DFT results

With HSE06 hybrid DFT, we obtain for KAlSiO4 (I-4, No. 82) a volume of 15.5 Å³/atom. In the lab, KAlSiO4 (P63) shows a volume of 14.32 Å³/atom (diffraction).
With r2SCAN+rVV10, we obtain for Ti4SnSe6Te4 (P3m1, No. 156) (fixed Hf4SnSe6Te4 cell) a calculated band gap of 0.00 eV.
Calculations on MoSn4C5 (P3m1, No. 156) with HSE06 hybrid DFT yield a density of states within about 0.2 eV of the Fermi level of 0.101 states/eV per atom.
Calculations on ordered TaW0.2Mo0.8 (P4/mmm, No. 123) with HSE06 hybrid DFT yield a volume of 16.6 Å³/atom.
With r2SCAN meta-GGA, we obtain for Cs4HClBr2 (P2/m, No. 10) an elastic Debye temperature of 120.1 K.
With HSE06 hybrid DFT, we obtain for In4PAs2Sb (I-4, No. 82) a calculated smallest direct gap of 0.454 eV and a median energy of the optical transitions of 3.785 eV.
With HSE06 hybrid DFT, we obtain for RbLaO2 (R-3m, No. 166) a calculated band gap of 4.83 eV.
Calculations on PbZrO3 (R-3) with G0W0+BSE yield a binding energy of the lowest direct exciton of 0.621 eV, an energy of the lowest bright exciton of 4.374 eV and a refractive index at 589 nm with excitons of 2.294. Measurements on PbZrO3 (Pbam) find a refractive index of 2.2 (at 589 nm, greatest principal value).
Calculations on CuAgCdSiSe2Te2 (Ama2, No. 40) with r2SCAN meta-GGA yield a mean electron mass of 0.10 m_e.
With rigid-ion Morse (force field), we obtain for BaSrTi2O6 (Cm, No. 8) (remark: doubtful) a volume of 12.4 Å³/atom.
With rVV10, we obtain for C2H4O2SSe (Pc, No. 7) (at 1.5 gigapascals) a mean electron mass of 0.91 m_e.
Calculations on C5H5ClIAs (P2_1/m, No. 11) with r2SCAN+D3(BJ) (remark: doubtful) yield a hole mass (harmonic mean over directions) of 3.006 m_e.
Calculations on LiVPtCd (F-43m, No. 216) with TM yield a mean electron mass of 0.49 m_e.
Calculations on MoRu5 (Cmmm, No. 65) with DFT (PBEsol) yield a reflectance at 589 nm of 71.26 %, a refractive index at 589 nm of 3.670 and a refractive index at 193 nm of 0.749.
With HSE06 hybrid DFT, we obtain for Mn8Ge (I4/mmm) (-0.8% biaxial strain in the (001) plane) a volume of 10.6 Å³/atom.
Calculations on TaGeAs (P4/nmm, No. 129) with PET-OMat-S (machine-learned potential) yield a lowest optical phonon at the zone centre (negative if imaginary) of 96.24 cm⁻¹.
With r2SCAN+rVV10, we obtain for PdCo2Pt5Ni2 (P2/m) (+2% uniaxial strain along [100]) a net moment of 0.80 μB/atom.
Calculations on Ag3BiSe4 (I-42m, No. 121) (+1.2% isotropic strain within the (001) plane) with MVS yield a calculated band gap of 0.00 eV.
With PET-MAD-S 1.6 (machine-learned potential), we obtain for ScInSi2O7 (Imma, No. 74) (-2% isotropic strain within the (001) plane) a volume of 9.1 Å³/atom.
With TM, we obtain for IrRu7 (Fm-3m, No. 225) (applied [110]–[001] shear of +0.75%) a density of states within about 0.2 eV of the Fermi level of 1.002 states/eV per atom.
Calculations on Rb3CsAg2Bi2 (Pm) with DFT (PBEsol) yield a density of 5.409 g/cm³, a mean distance to the nearest neighbour of 3.272 Å, a lattice constant a of 6.855 Å, a lattice constant b of 6.628 Å, a lattice constant c of 7.200 Å and a β of the conventional cell of 106.2 °.
Calculations on CsCl-type YSb (Pm-3m) with DFT (PBEsol) yield an energy of formation of -0.87 eV/atom. In the lab, YSb (Fm-3m) shows a formation enthalpy of -249.3 kJ/mol (powder, high-temperature direct synthesis calorimetry).
With DFT (PBEsol), we obtain for YAg4Ga (Cmmm, No. 65) a density of states within about 0.2 eV of the Fermi level of 0.466 states/eV per atom, a shear modulus (Hill average) of 38.46 GPa, a Young's modulus (Hill average) of 102.5 GPa, a Poisson's ratio (Hill average) of 0.332, a longitudinal speed of sound in a polycrystal of 4.213 km/s and a transverse speed of sound in a polycrystal of 2.113 km/s.
With AM05+U, we obtain for infinite-layer YNiO2 (P4/mmm, No. 123) (remark: doubtful) a net moment of 0.00 μB/atom.